{"formula": "hexagonal zirconium monoxide", "case": "under 15 GPa pressure", "xc": "CHGNet 0.3.0 (machine-learned potential)", "atomic volume [Å³ per atom]": 11.9, "experimental value": "ZrO (Fm-3m) at ambient pressure: volume 12.33 Å³/atom (diffraction)"}
{"formula": "ZrMoSn2S8", "sg": "C2/m", "case": "+1.2% uniaxial strain along [100]", "xc": "DFT (r2SCAN)", "atomic volume [Å³ per atom]": 23.4}
{"formula": "orthorhombic InCdPt10", "sg": "#65", "case": "(001) in-plane biaxial strain of +1.6%", "xc": "DFT (r2SCAN)", "atomic volume [Å³ per atom]": 16.0}
{"formula": "Rh6CoPt", "sg": "Cmmm", "xc": "MACE-MPA-0 (machine-learned potential)", "atomic volume [Å³ per atom]": 14.1}
{"formula": "orthorhombic AgPt2", "sg": "#63", "xc": "DFT (r2SCAN)", "atomic volume [Å³ per atom]": 15.8}
{"formula": "monoclinic AlIn3P2Sb2", "sg": "#8", "xc": "SevenNet-0 (machine-learned potential)", "atomic volume [Å³ per atom]": 29.5}
{"formula": "orthorhombic SnIn2MgN4", "sg": "#25", "xc": "PET-OMAD-S (machine-learned potential)", "atomic volume [Å³ per atom]": 14.1}
{"formula": "trigonal Al2CuNi3", "sg": "#156", "xc": "MACE-MPA-0 (machine-learned potential)", "atomic volume [Å³ per atom]": 12.2}
{"formula": "cubic SrVO3", "sg": "Pm-3m", "xc": "DFT (PBEsol)", "atomic volume [Å³ per atom]": 11.1, "experimental value": "volume 11.32 Å³/atom (diffraction)"}
{"formula": "tetragonal Ni4Co15Fe", "sg": "#123", "case": "under 5 GPa pressure", "xc": "DFT (PBEsol)", "atomic volume [Å³ per atom]": 10.2}
{"formula": "monoclinic PdFe3Te8", "sg": "#12", "xc": "MACE-MPA-0 (machine-learned potential)", "atomic volume [Å³ per atom]": 24.9}
{"formula": "hexagonal Sc3As2Te", "sg": "#194", "xc": "DFT (PBEsol)", "atomic volume [Å³ per atom]": 21.3}
{"formula": "orthorhombic TaTiO4", "sg": "#36", "xc": "DFT (PBEsol)", "atomic volume [Å³ per atom]": 12.2}
{"formula": "tetragonal Bi2CuAgBa", "sg": "#129", "xc": "hybrid DFT (HSE06)", "atomic volume [Å³ per atom]": 27.5}
{"formula": "TiAgF6", "sg": "Fm-3m", "xc": "DFT (r2SCAN)", "atomic volume [Å³ per atom]": 16.7, "experimental value": "TiAgF6 (P-1): volume 14.10 Å³/atom (diffraction)"}
{"formula": "Fe6CoPt2Ru", "sg": "P4mm", "xc": "DFT (PBEsol)", "atomic volume [Å³ per atom]": 12.2}
{"formula": "trigonal Zn5HgSe2Te4", "sg": "#156", "xc": "DFT (r2SCAN)", "atomic volume [Å³ per atom]": 27.7}
{"formula": "rhombohedral MoSi4C5", "sg": "#160", "case": "(0001) in-plane biaxial strain of -1%", "xc": "MACE-MPA-0 (machine-learned potential)", "atomic volume [Å³ per atom]": 10.8}
{"formula": "Ti5Mg2", "sg": "C2/m", "xc": "DFT (PBEsol)", "atomic volume [Å³ per atom]": 17.6}
{"formula": "Be2ZnCd5S8", "sg": "C2", "xc": "DFT (PBEsol)", "atomic volume [Å³ per atom]": 20.9}
{"formula": "O1-nickel dioxide", "sg": "#164", "case": "under uniaxial strain of -0.8% in the [1-100] direction", "xc": "rVV10", "remark": "doubtful: it relaxed to a cell whose proportions differ from the given one's by over 8%", "atomic volume [Å³ per atom]": 10.0}
{"formula": "triclinic Nb3S5", "sg": "#1", "xc": "PET-MAD-S 1.6+D3(BJ) (machine-learned potential)", "atomic volume [Å³ per atom]": 18.1}
{"formula": "trigonal Mg3SeTe2", "sg": "#164", "xc": "PET-OMAD-S (machine-learned potential)", "atomic volume [Å³ per atom]": 23.8}
{"formula": "tetragonal Al2Ru", "sg": "#139", "case": "under uniaxial strain of -0.5% in the [001] direction", "xc": "SG4", "atomic volume [Å³ per atom]": 13.6}